Computed values

Calculations on orthorhombic Ca4Au4Sb3As (#44) with r2SCAN (remark: without LO-TO splitting) yield a maximum zone-center phonon frequency (no LO-TO splitting) of 204 cm^-1. Calculations on monoclinic Cu2TiSe3 (#12) with HISS+SOC yield a theoretical min. direct gap of 1.309 eV. Calculations on CdCN2 (R-3m) (-0.75% uniaxial strain along [1-100]) with PET-OMat-S (machine-learned potential) yield a mean κ_lat (T = 300 K) of 4.454 W/m-K, an in-plane (⊥ c) lattice thermal conductivity at 300 K of 3.855 W/m-K, a c-axis κ_lat at 300 K of 5.654 W/m-K and a lattice thermal conductivity (κ_xx + κ_yy + κ_zz)/3 at 300 K with one isotope per element of 4.478 W/m-K. With LDA, we obtain for Cu3Au-type TaIr3 an atomic volume of 14.4 Å3/atom. In experiments on it, the volume is 14.67 Å³/atom (diffraction). With MACE-MPA-0 (machine-learned potential), we obtain for tetragonal HfAg2Au (#139) (on the lattice of TiAg2Au) a wavenumber of the lowest-lying optical phonon at the Brillouin zone centre (negative if imaginary) of 107.9 cm^-1. With r2SCAN, we obtain for cubic Ca2Si (+3% uniaxial strain along [001]) an atomic volume of 31.4 Å3/atom. With MACE-MPA-0 (machine-learned potential), we obtain for hexagonal Pd2AuZn6 (#189) (remark: without LO-TO splitting) a maximum zone-center phonon frequency (no LO-TO splitting) of 188 cm^-1. Calculations on wurtzite CdO (#186) (started as Cmc21) with WC yield a total energy per atom referenced to the wurtzite (B4) structure of 0.000 meV per atom.